Computed values

HfTiO4 in P4/mmm, on the lattice of HfZrO4 | PBE0 | calculated direct gap Eg,dir: 3.537 eV
B1 RbCl | r2SCAN | calculated direct gap Eg,dir: 5.557 eV [expt.: band gap 8.2 eV (NaCl type)]
LuF3 in P-3m1 | PBEsol | calculated direct gap Eg,dir: 6.679 eV
Pb4ZrO6 in R-3c | r2SCAN | calculated direct gap Eg,dir: 1.881 eV
BaTiO3 in Amm2, +4.5% [100] uniaxial strain, lateral dimensions fixed | PBE | calculated direct gap Eg,dir: 2.727 eV [expt.: unstrained BaTiO3 (tetragonal, P4mm): smallest direct gap 3.05 eV (single crystal, 298 K, from k^2 extrapolation, optical absorption edge)]
Y2ScInN4 in R3m, (11-20) biaxial strain, ε = +2.4% | PBEsol | calculated direct gap Eg,dir: 1.205 eV
SnWO5 in Pm, (001) biaxial strain, ε = +0.75% | PBEsol | calculated direct gap Eg,dir: 0.826 eV
cubic PbHfO3 in Pm-3m, at 4 GPa, started as Pmmm | PBEsol0 | calculated direct gap Eg,dir: 4.133 eV [expt.: PbHfO3 (perovskite, Pbam) at ambient pressure: band gap 3.4 eV (optical measurement)]
PbCd5S2Se4 in Cm | PBE | calculated direct gap Eg,dir: 1.397 eV
YTaO4 in P-4m2 | PBE | calculated direct gap Eg,dir: 2.793 eV [expt.: YTaO4 (C2/c): band gap 5.0 eV (transmittance)]
lonsdaleite (C) | PBE | calculated direct gap Eg,dir: 5.078 eV [expt.: C (diamond, Fd-3m): smallest direct gap 7.3 eV (Γ25'v to Γ15c)]
ordered Cd0.6Zn0.4O in I4/mmm, using the Mg3Zn2O5 cell parameters | HSEsol | calculated direct gap Eg,dir: 3.638 eV [expt.: Cd0.6Zn0.4O (alloy, Fm-3m): smallest direct gap 2.7 eV (film)]